Calculations on Al1 Ga1 Hf5 N2 Zr1 [Cm, no. 8] with DFT (PBEsol) yield a mean distance from Al to its 8 nearest neighbours of 2.852 Å and a mean distance from Ga to its 8 nearest neighbours of 2.821 Å.

With DFT (PBE), we obtain for Nb1 Ru2 Ti1 [P4/mmm, no. 123] a lowest optical phonon at the zone centre (negative if imaginary) of 135.0 cm⁻¹.

With PET-OMAD-S (machine-learned potential), we obtain for InGa3PBi3 [R3m] a shear modulus (Hill average) of 17.69 GPa, a Young's modulus (Hill average) of 46.89 GPa, an elastic constant C11 of 72.06 GPa, an elastic constant C12 of 33.84 GPa, an elastic constant C13 of 29.52 GPa and an elastic constant C33 of 73.35 GPa.

With revPBE+D3, we obtain for the (11-20) surface of CsSbF6 [R-3] (4.1 Å film) an ionization energy of 8.73 eV.

With revPBE+D3(BJ), we obtain for a (10-10) slab of WZ InP (10.9 Å film) an electron affinity of 3.94 eV. Experimentally, InP (zincblende, F-43m) has an electron affinity of 4.38 eV.

With PBE+D3, we obtain for a (010) slab of orthorhombic MgGeN2 [Pna21, no. 33] (10.0 Å film) a calculated band gap of 2.23 eV. Experimentally, MgGeN2 (Pna21) has a band gap of 4.28 eV (film, optical transmittance).

With DFT (PBE), we obtain for ZnAl [R-3m] a volume of 15.8 Å³ per atom.

With HSE06@PBE, we obtain for a (11-20) slab of Al1 Ga1 In2 N4 [P3m1, no. 156] (5.1 Å film) an electron affinity of 4.45 eV.

With PBE+D3(BJ), we obtain for Mo1 Re1 S2 Se2 [Cm, no. 8] a lattice constant a of 12.48 Å, a lattice constant b of 3.167 Å, a lattice constant c of 5.549 Å, a density of 7.724 g/cm³, a mean distance to the nearest neighbour of 2.426 Å and a β of the conventional cell of 98.67 °.

Calculations on a Cl dopant on an O site (Cl_O) (next to 1 Al and 2 Nb) in Al1 Nb1 O4 [Pbcn, no. 60] (1 in 32) with DFT (PBEsol) yield a calculated widest gap near the Fermi level of 2.741 eV and a calculated gap between filled and empty levels of 0.000 eV.

Calculations on a neutral Se-on-Sb antisite (next to 1 Se and 5 Te) in Sb4SeTe5 [P-1] (30-atom cell) with DFT (PBEsol) yield a mean outward shift of the defect site's first shell of neighbours of 0.012 Å and a largest shift of a host atom of 0.209 Å.

Calculations on a Sb dopant on a Pb site (Sb_Pb) in rock-salt PbTe (25% Sb) with DFT (PBE) yield a calculated gap between filled and empty levels of 0.000 eV.

With SevenNet-l3i5 (machine-learned potential), we obtain for a neutral Ge monovacancy (V_Ge) in Ge1 S1 Se1 Sn1 [R3m, no. 160] (28-atom cell, from the pure elements) a formation energy of 0.06 eV.

Calculations on Ni2AsBi [P-6m2] with PET-OMat-S (machine-learned potential) yield a lowest optical phonon at the zone centre (negative if imaginary) of 111.9 cm⁻¹.

With DFT (PBEsol), we obtain for a C dopant on an As site (C_As) (site 2 of 2) in ordered AlP0.25As0.75 [Amm2, no. 38] (5.56% C) a calculated widest gap near the Fermi level of 1.071 eV and a calculated gap between filled and empty levels of 0.000 eV.

Calculations on a Se dopant on a Cl site (Se_Cl) (next to 1 Ag and 5 Li) in Ag1 Cl5 Li4 [I4/mmm, no. 139] (20% Se) with revPBE yield a calculated gap between filled and empty levels of 0.000 eV.

With DFT (PBEsol), we obtain for the (110) surface of ScTaRu2 [Fm-3m] (4.4 Å film) a work function of 4.15 eV.

With DFT (PBE), we obtain for a (11-20) slab of Bi1 Br1 Hg1 Zn1 [P3m1, no. 156] (7.0 Å film) an ionization energy of 4.73 eV.

Calculations on CsKTe3 [Cmc21] with PET-OMat-S (machine-learned potential) yield a formation energy of -0.73 eV per atom.

With DFT (PBE), we obtain for a (11-20) slab of As2 Ga3 Sb1 [P3m1, no. 156] (4.2 Å film) an electron affinity of 3.80 eV.

Calculations on a (110) slab of tetragonal AgInSe2 (12.9 Å film) with r2SCAN+D3(BJ)-ATM yield a surface energy of 0.44 J/m².

Calculations on a (010) slab of Bi1 S1 Sb1 Te2 [Cm, no. 8] (8.4 Å film) with HSE06+D3(BJ) yield a calculated smallest direct gap of 1.088 eV.

Calculations on a neutral H interstitial defect (H_i) in Pd1 Ru1 Si4 [R-3m, no. 166] (24-atom cell) with DFT-LDA yield a density of states within about 0.4 eV of the Fermi level of 0.294 states/eV per atom.

With PET-OMat-S (machine-learned potential), we obtain for a neutral Sb vacancy (site 1 of 2) in In3AsSb2 [P3m1] (24-atom cell, from the pure elements) a formation energy of 1.90 eV.

With revTPSS, we obtain for an atomically thin sheet of ordered W0.5Mo0.5S2 [Pm, no. 6] (3 layers) (remark: doubtful) an electron affinity of 4.26 eV.

Calculations on the neutral vacancy (V_Ta) in body-centered cubic Ta (32-atom cell, from the pure elements) with PET-OMat-S (machine-learned potential) yield a formation energy of 2.62 eV. In experiments on Ta (Im-3m), the vacancy formation energy is 2.8 eV (monovacancy formation enthalpy, positron annihilation).

With SevenNet-0+D3(BJ) (machine-learned potential), we obtain for a (001) slab of cubic ZrOS (5.6 Å film) a surface energy of 1.57 J/m².

Calculations on a P dopant on a Se site (P_Se) in cadmoselite (CdSe) (1 in 18) with HSE06 hybrid DFT (remark: doubtful) yield a net spin moment of the cell of 1 μB.

With HSE06 hybrid DFT, we obtain for N2 Sc1 Y1 [P4/mmm, no. 123] a calculated smallest direct gap of 0.958 eV.

With DFT-LDA, we obtain for a (11-20) slab of Al1 As1 In1 P1 [R3m, no. 160] (8.1 Å film) a mean distance to the nearest neighbour of 2.409 Å, a distance between the film's outermost nuclei of 7.014 Å and a shortest distance between two atoms of 2.333 Å.

Calculations on Cu2 Pt2 S1 Te3 [I4/mmm, no. 139] with r2SCAN meta-GGA yield a density of states within about 0.4 eV of the Fermi level of 0.505 states/eV per atom.

With PET-OMat-S (machine-learned potential), we obtain for a (100) slab of Fe1 Li1 P1 [P4/nmm, no. 129] (9.1 Å film) a surface energy of 1.51 J/m².